- silver gold telluride AgAuTe$_{4}$ (space group No. 13): r²SCAN+rVV10 average volume per atom 28.4 Å³/atom [experiment: volume 27.76 Å³/atom (diffraction)]
- BaSrTiO4 (space group I4mm): r²SCAN+rVV10 average volume per atom 14.3 Å³/atom
- CuI (copper monoiodide) (space group No. 164): HSE06 average volume per atom 30.4 Å³/atom [experiment: CuI (F-43m): volume 27.74 Å³/atom (diffraction)]
- intermetallic SrCa$_{3}$Pt (space group No. 65): r2SCAN average volume per atom 35.3 Å³/atom
- lithium hafnium sulfide LiHfS$_{2}$ (space group No. 166): r²SCAN+rVV10 average volume per atom 17.0 Å³/atom
- aluminum iodide AlI$_{5}$ (space group No. 193): rev-vdW-DF2 average volume per atom 42.4 Å³/atom
- RhAlSi (space group Pnma): r2SCAN average volume per atom 14.4 Å³/atom
- Na2B2O3(OH)2 (space group C2): r2SCAN average volume per atom 9.9 Å³/atom
- ordered Mg$_{0.25}$Cd$_{0.75}$Se (space group No. 215): rev-vdW-DF2 average volume per atom 28.4 Å³/atom
- cubic GeTe (space group Fm-3m): r2SCAN average volume per atom 26.7 Å³/atom [experiment: volume 26.81 Å³/atom (diffraction)]
- Sr$_{3}$Lu(PO$_{4}$)$_{3}$ (space group No. 161): r2SCAN average volume per atom 14.2 Å³/atom
- SrNiCo2O6 (space group P-31m): r²SCAN+U average volume per atom 12.0 Å³/atom
- β-lithium orthophosphate: r²SCAN+rVV10 average volume per atom 9.5 Å³/atom [experiment: volume 9.72 Å³/atom (diffraction)]
- strontium cadmium arsenide Sr$_{2}$Cd$_{2}$As$_{3}$ (space group No. 12): r²SCAN+rVV10 average volume per atom 26.1 Å³/atom
- Eu$_{3}$MgSi$_{2}$O$_{8}$ (space group No. 15): r2SCAN average volume per atom 12.7 Å³/atom
- Ac$_{2}$SnTe$_{4}$Se$_{3}$ (space group No. 40): r²SCAN+rVV10 average volume per atom 30.8 Å³/atom
- CaRe$_{2}$O$_{8}$ (calcium perrhenate) (space group No. 164), no spin: r2SCAN average volume per atom 18.6 Å³/atom
- radium barium nickel oxide RaBaNi$_{2}$O$_{6}$ (space group No. 187): r2SCAN average volume per atom 13.6 Å³/atom
- potassium palladium hydride K$_{2}$PdH$_{2}$ (space group No. 139): r2SCAN average volume per atom 20.6 Å³/atom
- CsNbO3 (space group P21/c): r2SCAN average volume per atom 19.0 Å³/atom [experiment: volume 18.67 Å³/atom (diffraction)]
- barium hafnium titanium oxide Ba$_{8}$Hf$_{7}$TiO$_{24}$ (space group No. 38): r2SCAN average volume per atom 14.4 Å³/atom
- palladium thallium indium selenide Pd$_{3}$TlInSe$_{2}$ (space group No. 166): PBE average volume per atom 21.4 Å³/atom
- β-PbO (space group Pbcm): r2SCAN average volume per atom 20.5 Å³/atom [experiment: volume 19.08 Å³/atom (diffraction)]
- ZrOs (space group Pm-3m): r2SCAN average volume per atom 17.5 Å³/atom [experiment: volume 17.37 Å³/atom (diffraction)]
- Hg2O (space group P3121): r²SCAN+rVV10 average volume per atom 18.7 Å³/atom
- intermetallic TaNiPt$_{2}$ (space group No. 139): PBE average volume per atom 14.8 Å³/atom
- RaCdTlH (space group P4/nmm): rev-vdW-DF2 average volume per atom 27.2 Å³/atom
- lithium thallium tantalum telluride LiTl$_{2}$TaTe$_{4}$ (space group No. 121): r²SCAN+rVV10 average volume per atom 32.3 Å³/atom
- LiCd2Ga (space group Fm-3m): r2SCAN average volume per atom 18.6 Å³/atom
- Cu$_{2}$SiSeS$_{2}$ (space group No. 44): r2SCAN average volume per atom 18.5 Å³/atom
- CrSbS$_{3}$ (chromium antimony trisulfide) (space group No. 62): r2SCAN average volume per atom 20.9 Å³/atom
- gold aluminum telluride AuAlTe$_{2}$ (space group No. 122): r²SCAN+D4 average volume per atom 29.6 Å³/atom